Computed values

triclinic Ti5Mg4AgO16 (space group P1, No. 1) | HSE06 | calculated lowest direct bandgap: 1.71 eV
rhombohedral SrPH (space group R3m, No. 160) | HSE06 | calculated lowest direct bandgap: 2.54 eV | calculated E_g^SOC: 1.51 eV | crystallographic density D_x: 3.17 g cm⁻³ | formation energy ΔE_cp relative to the most competing phases: -55 meV atom⁻¹
InGa3O6 (space group Cm) | HSE06 | calculated lowest direct bandgap: 3.61 eV [measured: In0.5Ga1.5O3 (alloy, monoclinic beta-Ga2O3 type (dominant), C2/m): band gap = 4.55 eV (film)]
orthorhombic TiBi2O5 (space group Cmc21, No. 36) | HSE06 | calculated lowest direct bandgap: 3.92 eV | calculated E_g^SOC: 3.60 eV
trigonal Mg2SCl2 (space group P-3m1, No. 164) | HSE06 | calculated lowest direct bandgap: 5.40 eV
BaSrGdBiO6 (space group P-1) | HSE06 | calculated lowest direct bandgap: 3.78 eV | calculated E_g^SOC: 3.54 eV
Cu2BeSnS4 (space group I-4) | HSE06 | calculated lowest direct bandgap: 1.77 eV
orthorhombic Ca3Si2O7 (space group Ima2, No. 46) | r2SCAN | calculated lowest direct bandgap: 5.41 eV
GePN3 (space group P21) | HSE06 | calculated lowest direct bandgap: 5.52 eV | calculated E_g^SOC: 5.47 eV | crystallographic density D_x: 4.04 g cm⁻³ | formation energy ΔE_cp relative to the most competing phases: 29 meV atom⁻¹
tetragonal HfGeO4 (space group I41/amd, No. 141) | HSE06 | calculated lowest direct bandgap: 6.26 eV | calculated E_g^SOC: 6.26 eV
trigonal PbI2 (space group P-3m1, No. 164) | HSE06+D3 | calculated lowest direct bandgap: 2.80 eV | calculated E_g^SOC: 1.91 eV | crystallographic density D_x: 6.35 g cm⁻³ | formation energy ΔE_cp relative to the most competing phases: -673 meV atom⁻¹ [measured: band gap = 2.3 eV (hexagonal, 300 K, direct), band gap = 2.6 eV (300 K), density = 6.2 g/cm³ (300 K)]
monoclinic CaAl(HPO4)(PO4)·2H2O (space group P21, No. 4) | HSE06 | calculated lowest direct bandgap: 7.15 eV
trigonal Bi2SrO6 (space group P-31m, No. 162) | HSE06 | calculated lowest direct bandgap: 2.91 eV | calculated E_g^SOC: 2.81 eV [measured: optical gap = 1.93 eV (diffuse reflectance)]
orthorhombic GaCdCuS3 (space group C2221, No. 20) | HSE06 | calculated lowest direct bandgap: 1.88 eV
trigonal Ba2CN2F2 (space group P-3m1, No. 164) | HSE06 | calculated lowest direct bandgap: 4.80 eV | calculated E_g^SOC: 4.68 eV | crystallographic density D_x: 4.14 g cm⁻³ | formation energy ΔE_cp relative to the most competing phases: 3 meV atom⁻¹
monoclinic InMgCuTe3 (space group Cm, No. 8) | HSE06 | calculated lowest direct bandgap: 1.37 eV | calculated E_g^SOC: 1.18 eV
raspite (WPbO4) | HSE06 | calculated lowest direct bandgap: 3.95 eV | calculated E_g^SOC: 3.75 eV [measured: optical gap = 3.75 eV (6 K, exciton band from reflectance with Kramers-Kronig analysis)]
TiNaSi2O6 pyroxene (space group C2/c, No. 15) | r2SCAN | calculated lowest direct bandgap: 0.59 eV
rhombohedral BaGe7P12 (space group R-3, No. 148) | HSE06 | calculated lowest direct bandgap: 1.08 eV
antiperovskite Ca3SnO (space group Pm-3m) | r2SCAN+rVV10 | calculated lowest direct bandgap: 0.11 eV
tetragonal Ag2KSbS4 (space group I-42m, No. 121) | HSE06 | calculated lowest direct bandgap: 2.37 eV | calculated E_g^SOC: 1.71 eV | crystallographic density D_x: 4.00 g cm⁻³ | formation energy ΔE_cp relative to the most competing phases: -9 meV atom⁻¹
Cu2GeTeS2 (space group Imm2) | HSE06 | calculated lowest direct bandgap: 1.23 eV | calculated E_g^SOC: 1.00 eV
Bi4As2Te3 (space group P-3m1) | HSE06 | calculated lowest direct bandgap: 0.31 eV | calculated E_g^SOC: 0.00 eV
triclinic Ag7K24SbF48 (space group P-1, No. 2) | HSE06 | calculated lowest direct bandgap: 1.47 eV
orthorhombic HgLiI3 (space group Cmc21, No. 36) | HSE06+D3 | calculated lowest direct bandgap: 2.69 eV | calculated E_g^SOC: 2.36 eV | crystallographic density D_x: 5.98 g cm⁻³ | formation energy ΔE_cp relative to the most competing phases: 9 meV atom⁻¹
chalcopyrite AlAgS2 | HSE06 | calculated lowest direct bandgap: 3.21 eV [measured: band gap = 3.13 eV (chalcopyrite)]
scheelite-type NdAsO4 | HSE06 (remark: 4f levels left out) | calculated lowest direct bandgap: 6.23 eV | calculated E_g^SOC: 6.22 eV
monoclinic SnSiO3 (space group P2/c, No. 13) | HSE06 | calculated lowest direct bandgap: 3.39 eV
trigonal CdGeTeO6 (space group P312, No. 149) | HSE06 | calculated lowest direct bandgap: 4.30 eV
tetragonal NiLi2OF2 (space group I4/mmm, No. 139) | HSE06 | calculated lowest direct bandgap: 4.70 eV
β-cristobalite SiO2 (space group I-42d, No. 122) | HSE06 | calculated lowest direct bandgap: 7.60 eV | crystallographic density D_x: 2.16 g cm⁻³ | formation energy ΔE_cp relative to the most competing phases: -376 meV atom⁻¹ [measured: SiO2 (P42/mnm): optical gap = 8.75 eV (single crystal, 290 K, optical absorption threshold); SiO2 (amorphous, fused quartz fiber): density = 2.2 g/cm³]
tetragonal BeCu2GeS4 (space group I-4, No. 82) | HSE06 | calculated lowest direct bandgap: 2.33 eV | calculated E_g^SOC: 2.20 eV